Computed values

Formula & Symmetry & Functional & Result & experiment \\
\hline
Fe5Si3O12 & Cc, No. 9 & HSE & calculated minimum vertical gap between the valence and conduction bands 2.27 eV & - \\
TlS3Br & P-1 & HSE & calculated minimum vertical gap between the valence and conduction bands 2.53 eV; calculated band-gap energy (incl. SOC) 2.37 eV; calculated smallest direct gap including spin–orbit coupling (SOC) 2.52 eV & - \\
C19H13BF2N2O2 & Cc & HSE & calculated minimum vertical gap between the valence and conduction bands 2.38 eV; calculated band-gap energy (incl. SOC) 2.36 eV & - \\
C12H10BiI3N2 & P-1, No. 2 & HSE & calculated minimum vertical gap between the valence and conduction bands 2.74 eV; calculated band-gap energy (incl. SOC) 2.48 eV; calculated smallest direct gap including spin–orbit coupling (SOC) 2.48 eV & - \\
AgTe2F11 & Ima2, No. 46 & HSE & calculated minimum vertical gap between the valence and conduction bands 2.75 eV; calculated band-gap energy (incl. SOC) 2.72 eV; calculated smallest direct gap including spin–orbit coupling (SOC) 2.73 eV & - \\
Hf(SO4)2·4H2O & Fddd, No. 70 & HSE & calculated minimum vertical gap between the valence and conduction bands 6.68 eV; calculated band-gap energy (incl. SOC) 6.65 eV; calculated smallest direct gap including spin–orbit coupling (SOC) 6.68 eV & - \\
Ga2NiNa3O6 & C2/m, No. 12 & HSE & calculated minimum vertical gap between the valence and conduction bands 2.39 eV & - \\
UCsOSe2 & P21/m, No. 11 & HSE & calculated minimum vertical gap between the valence and conduction bands 2.64 eV & - \\
MnSrO3 & C2221, No. 20 & HSE & calculated minimum vertical gap between the valence and conduction bands 3.55 eV & MnSrO3 (4H hexagonal perovskite, P63/mmc): band gap 2.5 eV (film, UV-Vis transmission) \\
CuSbTe2 & Pnma & HSE & calculated minimum vertical gap between the valence and conduction bands 1.06 eV; calculated band-gap energy (incl. SOC) 0.63 eV; calculated smallest direct gap including spin–orbit coupling (SOC) 0.83 eV & - \\
C24H34Cl4N2O4Ti & P-1, No. 2 & HSE & calculated minimum vertical gap between the valence and conduction bands 2.88 eV; calculated band-gap energy (incl. SOC) 2.77 eV & - \\
C18H24N2O4Pd & P-1, No. 2 & HSE & calculated minimum vertical gap between the valence and conduction bands 4.25 eV; calculated band-gap energy (incl. SOC) 4.16 eV & - \\
NpCaLi2S4 & I-4m2, No. 119 & HSE & calculated minimum vertical gap between the valence and conduction bands 2.35 eV & - \\
K3GeO3NH2 & P-1, No. 2 & GW (G0W0 from r²SCAN) & calculated minimum vertical gap between the valence and conduction bands 6.25 eV; quasiparticle renormalization factor Z at the VBM 0.78; CBM quasiparticle weight Z 0.86; calculated band-gap energy (incl. SOC) 6.18 eV; calculated smallest direct gap including spin–orbit coupling (SOC) 6.25 eV & - \\
C14H12MnN6O6 & P21/c, No. 14 & HSE & calculated minimum vertical gap between the valence and conduction bands 3.03 eV & - \\
KH4C2PO6 & P21, No. 4 & HSE & calculated minimum vertical gap between the valence and conduction bands 7.14 eV; calculated band-gap energy (incl. SOC) 7.08 eV & - \\